First-principles data

CdSbO2F (P21/m), +0.5% biaxial strain in the (100) plane by rVV10 -> wavenumber of the lowest-lying optical phonon at the Brillouin zone centre (negative if imaginary) -38.92 1/cm
CuBO2 (#12) by PBEsol -> enthalpy of formation -1.6 eV atom⁻¹
Al2C (#194) by PBEsol -> wavenumber of the lowest-lying optical phonon at the Brillouin zone centre (negative if imaginary) 73.27 1/cm
PtCuTi (#194) by HSE06 -> calculated VBM–CBM gap 0.0 eV
Al2CuTi (#123) by r2SCAN -> lattice parameter a 3.923 Å, c-axis lattice parameter 3.753 Å, crystallographic density Dx 4.753 g cm⁻³, mean nearest-neighbor separation 2.715 Å
anatase (TiO2) by PBEsol -> wavenumber of the lowest-lying optical phonon at the Brillouin zone centre (negative if imaginary) 134.6 1/cm, average lattice thermal conductivity at 300 K 9.731 W m-1 K-1, lattice thermal conductivity perpendicular to the c axis at 300 K 11.82 W m-1 K-1, orientation-averaged phonon thermal conductivity at 300 K for isotopically pure material 9.761 W m-1 K-1; vs experiment: TiO2 (I41/amd): thermal conductivity 13.9 W/(m K) (film, 345 nm, in the basal plane, 295 K, beam-offset time-domain thermoreflectance); TiO2 (anatase, I41/amd): thermal conductivity 5.7 W/(m K) (300 nm polycrystalline sputtered film, through-thickness, electrical conductivity below 3 S/m, pulsed light heating thermoreflectance)
La3As2P (#164) by HSE06 -> enthalpy of formation -1.8 eV atom⁻¹
AlYOSe2 (#129) by TPSS (remark: doubtful: it includes the strain energy of another functional's geometry) -> enthalpy of formation -2.0 eV atom⁻¹
CuCsTe (#194) by PBEsol+U -> hole eff. mass (directional harmonic avg.) 0.192 m_0
Zn3Cu2 (#164) by PBEsol -> ρ(300 K) 11 uOhm cm; vs experiment: Cu0.4Zn0.6 (alloy, γ, I-43m): resistivity 12 μΩ cm (298 K, approximate, read from composition curve)
WMoRh6 (P-6m2) by HSE12 -> calculated VBM–CBM gap 0.0 eV
VMoSe4 (#187) by r²SCAN+rVV10 (remark: without LO-TO splitting) -> highest Γ-point phonon frequency 359 1/cm
Al3PTe2 (#139) by TM -> enthalpy of formation -0.2 eV atom⁻¹
ordered CdSn0.5Si0.5P2 (#82), -1.2% equibiaxial strain in (110) by PBEsol -> wavenumber of the lowest-lying optical phonon at the Brillouin zone centre (negative if imaginary) 57.38 1/cm
Ca3SbCl3 (#221) by r2SCAN -> volume 30 Å3/atom
cubic AlP by LAK -> volume 21 Å3/atom